SbNbO4 [Cmmm]
functional: HSE06
calculated energy gap: 1.15 eV
measured: SbNbO4 (Pna21): band gap 3.12 eV (powder)

CdInGaSe4 [I-4], -1.5% biaxial strain in the (110) plane
functional: PBEsol
calculated energy gap: 0.98 eV

monoclinic In$_2$Ga$_3$AlAs$_6$ [Cm, #8], +0.5% (001) biaxial strain
functional: HSE06
calculated energy gap: 0.99 eV

trigonal Ni$_4$Ag$_5$Sn$_3$ [P3m1, #156], with the lattice vectors of Ni$_4$Cu$_5$Sn$_3$
functional: PW91
calculated energy gap: 0.00 eV

tetragonal HfSnSe$_4$ [P4/mmm, #123], at 2 gigapascals
functional: PBE
calculated energy gap: 0.00 eV

BO$_2$N, atomically thin sheet
functional: PBE0@PBE
calculated energy gap: 3.19 eV

Sc2AlGaN4 [P4/mmm]
functional: HSE06
calculated energy gap: 1.28 eV

rhombohedral Bi$_2$STe$_2$ [R3m, #160], at 4.5 gigapascals
functional: HSE06@PBE
calculated energy gap: 0.79 eV
measured: Bi2STe2 (R-3m) at ambient pressure: band gap 0.22 eV (polycrystal, from the Seebeck coefficient against temperature)

rhombohedral CoAg$_2$Cu [R3m, #160], -2% uniaxial deformation along [0001]
functional: PBE
calculated energy gap: 0.00 eV

Al2InGaO6 [P-3m1]
functional: PBE0@PBE
calculated energy gap: 5.30 eV

monoclinic Li$_2$Au$_3$Cl$_6$ [C2/m, #12]
functional: revTPSS
calculated energy gap: 0.00 eV

orthorhombic LiLaZnAs$_2$ [Pmmm, #47], at 5 gigapascals
functional: optB86b-vdW
calculated energy gap: 0.00 eV

monoclinic LaTaO$_4$ [P2$_1$/c, #14], -0.5% uniaxial deformation along [010]
functional: PBE
calculated energy gap: 3.45 eV

cubic TiO$_2$ [Fd$\bar{3}$m, #227], +2.25% (001) biaxial strain
functional: GW (G0W0 from PBE)
calculated energy gap: 5.53 eV
measured: unstrained TiO2 (anatase, I41/amd): band gap 3.2 eV

CsCl-type YZn, at 6 gigapascals
functional: PBE
calculated energy gap: 0.00 eV
measured: YZn (Pm-3m) at ambient pressure: band gap 0 eV (a metal, no gap)

monoclinic Ga$_3$Al$_3$N$_5$P [Cm, #8], +3% (001) biaxial strain
functional: PBE+D4
remark: doubtful: so small a gap may close between the k-points
calculated energy gap: 0.10 eV